{"formula": "monoclinic GaSeCl", "sg": "#11", "xc": "HSE06+D3", "volume [Å³/atom]": 28}
{"formula": "tetragonal ordered ZnGe0.5Si0.5As2", "sg": "#121", "xc": "HISS", "electron effective mass [m_e]": 0.16}
{"formula": "rhombohedral ordered Sc0.4In0.2Al0.4N", "sg": "#160", "xc": "r2SCAN meta-GGA", "volume [Å³/atom]": 10}
{"formula": "hexagonal Cu3Sn", "sg": "#194", "case": "+3% equibiaxial strain in (11-20)", "xc": "HISS", "lowest optical phonon at the zone centre (negative if imaginary) [cm⁻¹]": 82.03}
{"formula": "hexagonal Hf2N2S", "sg": "#194", "xc": "PET-OMAD-S (machine-learned potential)", "elastic constant C44 [GPa]": 77.18, "Poisson's ratio (Hill average)": 0.310, "longitudinal speed of sound in a polycrystal [km/s]": 5.263, "transverse speed of sound in a polycrystal [km/s]": 2.760, "elastic Debye temperature [K]": 382.3}
{"formula": "cubic InNiBi", "sg": "#216", "xc": "HSEsol", "density of states within about 0.4 eV of the Fermi level [states/eV per atom]": 0.367, "highest zone-centre vibration of the computed cell [cm⁻¹]": 164.5}
{"formula": "rhombohedral YTeF", "sg": "#166", "xc": "PET-MAD-S 1.6 (machine-learned potential)", "volume [Å³/atom]": 24}
{"formula": "HfTiAsP", "sg": "P-6m2", "xc": "OFR2", "remark": "doubtful: it includes the strain energy of another functional's geometry", "formation energy [eV/atom]": -1.2}
{"formula": "hexagonal Ca3SeC3", "sg": "#187", "xc": "B3LYP", "calculated smallest direct gap [eV]": 3.241, "shear modulus (Hill average) [GPa]": 29.10, "Young's modulus (Hill average) [GPa]": 75.07, "elastic constant C11 [GPa]": 105.2, "elastic constant C12 [GPa]": 62.80, "elastic constant C13 [GPa]": 16.72}
{"formula": "YTiCu2", "sg": "P4/mmm", "case": "on the lattice of YTiRu2", "xc": "vdW-DF-cx", "magnetic moment [μB/atom]": 0.2}
{"formula": "monoclinic AcLu3O6", "sg": "#8", "xc": "HSE06 hybrid DFT", "hole mass (harmonic mean over directions) [m_e]": 1.150, "shear modulus (Hill average) [GPa]": 45.93, "Young's modulus (Hill average) [GPa]": 124.3, "highest zone-centre vibration of the computed cell [cm⁻¹]": 613.9, "energy of mixing from Ac2O3 and Lu2O3 in the P-3m1 structure [meV/atom]": 38.80, "Poisson's ratio (Hill average)": 0.353}
{"formula": "monoclinic ordered Sn0.4Si0.4Ge0.2", "sg": "#8", "xc": "DFT (PBEsol)", "highest zone-centre vibration of the computed cell [cm⁻¹]": 440.7, "energy of mixing from Sn2Si3 and Sn2Ge3 in the C2/m structure [meV/atom]": 4.896}
{"formula": "ZnSiN2", "sg": "R3m", "case": "at 3 GPa", "xc": "GW (G0W0 from r²SCAN)", "calculated smallest direct gap [eV]": 2.315}
{"formula": "BaAu2Sb2", "sg": "P21/m", "xc": "HSE03+SOC", "calculated band gap [eV]": 0.0}
{"formula": "tetragonal CaMoO4", "sg": "#125", "xc": "DFT (PBEsol)", "remark": "without LO-TO splitting", "highest zone-center phonon [cm-1]": 864, "experiment": "CaMoO4 (I41/a): highest zone-centre phonon = 877 cm⁻¹ (Raman spectroscopy)"}
{"formula": "SnPt3Ge2", "sg": "P6/mmm", "case": "on the lattice of SnCo3Ge2", "xc": "r2SCAN meta-GGA", "mean distance to the nearest neighbour [Å]": 2.426, "mean distance from the Pt site to its 10 nearest neighbours [Å]": 2.496}